PBEsol run on Li8HfO6 [#148], at a pressure of 12 GPa finished: a = 5.264 Å, cell parameter along the c axis = 14.90 Å, volumetric mass density = 4.597 g/cc, average nearest-neighbor distance = 1.859 Å, shortest bond length from Li to its first coordination sphere = 1.803 Å, longest Li bond length in the first coordination shell = 2.517 Å
r²SCAN run on Hf4CN2 [#67], at a pressure of 2.5 GPa finished: a = 6.401 Å, unit cell dimension b = 9.110 Å, cell parameter along the c axis = 6.399 Å, volumetric mass density = 13.42 g/cc, average nearest-neighbor distance = 2.228 Å, shortest bond length from Hf to its first coordination sphere = 2.181 Å
PBE+D3(BJ) run on Sn4S5Se3 [#156], (0001) biaxial strain, ε = +2% finished: a = 3.800 Å, cell parameter along the c axis = 23.18 Å, volumetric mass density = 4.994 g/cc, average nearest-neighbor distance = 2.652 Å, shortest bond length from Se to its first coordination sphere = 2.709 Å, longest Se bond length in the first coordination shell = 2.718 Å
PBE run on In2GaAl3N6 [Cm], +1.5% biaxial strain in the (001) plane finished: a = 12.30 Å, unit cell dimension b = 3.323 Å, cell parameter along the c axis = 7.723 Å, volumetric mass density = 5.058 g/cc, average nearest-neighbor distance = 1.964 Å, shortest bond length from In to its first coordination sphere = 2.125 Å
PBE run on LiNiGe [#62] finished: a = 6.651 Å, unit cell dimension b = 3.907 Å, cell parameter along the c axis = 6.575 Å
PBEsol run on TiCrC2 [#166], (11-20) biaxial strain, ε = -0.8% finished: a = 2.915 Å, cell parameter along the c axis = 14.31 Å, volumetric mass density = 5.823 g/cc, average nearest-neighbor distance = 2.040 Å, shortest bond length from C to its first coordination sphere = 2.021 Å, longest C bond length in the first coordination shell = 2.109 Å
PBE+D3(BJ) run on VMoS2Se2 [P-6m2] finished: a = 3.207 Å, cell parameter along the c axis = 12.26 Å, volumetric mass density = 5.612 g/cc, average nearest-neighbor distance = 2.436 Å, shortest bond length from Se to its first coordination sphere = 2.461 Å, longest Se bond length in the first coordination shell = 2.461 Å
r²SCAN+rVV10 run on h-BN [#194], at a pressure of 1.5 GPa finished: a = 2.498 Å, cell parameter along the c axis = 6.334 Å, volumetric mass density = 2.408 g/cc, average nearest-neighbor distance = 1.442 Å [measured: BN (graphite-like, P63/mmc) at ambient pressure: density 2.25 g/cm³ (crystal specific gravity); BN (hexagonal (h-BN), P63/mmc) at ambient pressure: a = 2.504, c = 6.66 Å]
PBE+D3(BJ) run on AlB7N6P2 [#6], at a pressure of 1 GPa finished: a = 4.325 Å, unit cell dimension b = 2.562 Å, cell parameter along the c axis = 16.41 Å, volumetric mass density = 2.277 g/cc, average nearest-neighbor distance = 1.591 Å, shortest bond length from Al to its first coordination sphere = 2.562 Å
PBEsol run on α-Zn3P2 [#137], (001) biaxial strain, ε = +2% finished: a = 8.142 Å, cell parameter along the c axis = 10.97 Å, volumetric mass density = 4.713 g/cc, average nearest-neighbor distance = 2.354 Å, shortest bond length from P to its first coordination sphere = 2.326 Å, longest P bond length in the first coordination shell = 2.567 Å [measured: unstrained Zn3P2 (D5_9 type, P42/nmc): a = 8.12, c = 11.47 Å; unstrained Zn3P2 (tetragonal, P42/nmc): density 4.55 g/cm³ (286 K)]
PBEsol run on TaVO5 [P2/m] finished: a = 3.823 Å, unit cell dimension b = 3.659 Å, cell parameter along the c axis = 12.51 Å, volumetric mass density = 5.931 g/cc, average nearest-neighbor distance = 1.825 Å, conventional-cell β = 93.61 degrees
PBEsol run on PdAu [#166], (10-10) biaxial strain, ε = +2.25% finished: a = 2.795 Å, cell parameter along the c axis = 14.09 Å, volumetric mass density = 15.51 g/cc, average nearest-neighbor distance = 2.795 Å, shortest bond length from Au to its first coordination sphere = 2.795 Å, longest Au bond length in the first coordination shell = 2.893 Å
PBEsol run on Ni4GeSi3 [#146], (0001) biaxial strain, ε = -1.5% finished: a = 6.268 Å, cell parameter along the c axis = 8.032 Å, volumetric mass density = 7.140 g/cc, average nearest-neighbor distance = 2.347 Å, shortest bond length from Si to its first coordination sphere = 2.324 Å, longest Si bond length in the first coordination shell = 2.865 Å
PBEsol run on Mg2GeSiO6 [R3], -3.6% biaxial strain in the (0001) plane finished: a = 4.685 Å, cell parameter along the c axis = 13.90 Å, volumetric mass density = 4.623 g/cc, average nearest-neighbor distance = 1.822 Å, shortest bond length from Si to its first coordination sphere = 1.747 Å, longest Si bond length in the first coordination shell = 1.820 Å
PBE+D3(BJ) run on CuSe [#129] finished: a = 3.709 Å, cell parameter along the c axis = 5.237 Å, volumetric mass density = 6.570 g/cc, average nearest-neighbor distance = 2.425 Å, shortest bond length from Cu to its first coordination sphere = 2.425 Å, longest Cu bond length in the first coordination shell = 2.623 Å [measured: CuSe (klockmannite, P63/mmc): density 5.99 g/cm³ (natural mineral)]
PBE run on BaCu2Se2 [#139] finished: a = 4.086 Å, cell parameter along the c axis = 13.22 Å, volumetric mass density = 6.357 g/cc, average nearest-neighbor distance = 2.707 Å [measured: a = 4.04 Å]